First-principles data

Crystal  Space group  Functional  Result  measured
AlB3O6  Pnma  HSE06  calculated minimum vertical gap between the valence and conduction bands 7.53 eV  -
CaAl3NOF12  R3m  HSE06  calculated minimum vertical gap between the valence and conduction bands 3.93 eV  -
BiGaSb2O8  C2/c  HSE06  calculated minimum vertical gap between the valence and conduction bands 3.80 eV  -
InGa3N4  P63mc  HSE06  calculated minimum vertical gap between the valence and conduction bands 2.35 eV; crystallographic density D_x 6.41 g/cm^3; decomposition energy (negative if stable) 47 meV per atom  InGa3N4 (alloy, P63mc): band gap 2.55 eV (film, 105 nm, 295 K, optical transmission)
NaPbBiTe3  Imm2  r²SCAN  calculated minimum vertical gap between the valence and conduction bands 0.24 eV  -
Hf2Pt2InSb  P-4m2  PBEsol  calculated minimum vertical gap between the valence and conduction bands 0.75 eV  -
Mg6BiSbN2  Fm-3m  HSE06  calculated minimum vertical gap between the valence and conduction bands 1.55 eV  -
ZnSiO3  P21  HSE06  calculated minimum vertical gap between the valence and conduction bands 5.52 eV  -